DFT results

BiSbS₃ (#160) was studied in PET-OMAD-S+D3(BJ) (machine-learned potential), where its volume equals 23.2 Å³/atom. Within PBE+D3(BJ), Sb₂SeTe₂ (#160) is found to have a volume of 29.5 Å³/atom. In experiments on Sb2SeTe2 (R-3m), the volume is 30.32 Å³/atom (302 K, diffraction).